Compound & Symmetry & System & Functional & Remark & Result & experiment \\
\hline
scandium vanadium arsenide (ScV$_{3}$As$_{5}$) & #189 & under an applied pressure of 6 GPa & r2SCAN & - & magnetic moment 0.34 μB per atom & - \\
Al$_{5}$PAs$_{2}$Sb$_{2}$ & #8 & uniaxially strained by +1.2% along [001] & PBE+D3(BJ) & doubtful & electron effective mass 0.36 electron masses & - \\
lead tin zirconium oxide (Pb$_{2}$SnZrO$_{6}$) & #123 & - & PBEsol & - & formation energy -1.96 eV per atom & - \\
1T-PdTe$_{2}$ & - & +1.2% (0001) biaxial strain & PBEsol & - & volume 24.1 Å³ per atom & unstrained PdTe2 (P-3m1): volume = 23.90 Å³/atom (113 K, diffraction) \\
LaLuCO & #160 & uniaxially strained by +1.5% along [0001] & r2SCAN & - & energy relative to the unstrained cell 1.806 meV/atom; uniaxial stress, positive in tension 2.622 GPa & - \\
indium aluminum nitride (In$_{5}$AlN$_{6}$) & #146 & - & HSE06 & - & calculated smallest direct gap 1.290 eV & - \\
tungsten chromium oxide (W$_{2}$CrO$_{9}$) & #123 & - & PET-OMat-S (machine-learned potential) & - & shear modulus (Hill average) 106.7 GPa; Young's modulus (Hill average) 260.0 GPa; elastic constant C11 490.8 GPa; elastic constant C12 19.79 GPa; elastic constant C13 -6.83 GPa; elastic constant C33 400.6 GPa & - \\
hexagonal close-packed Rh & - & - & WC & - & lowest optical phonon at the zone centre (negative if imaginary) 145.0 cm⁻¹ & - \\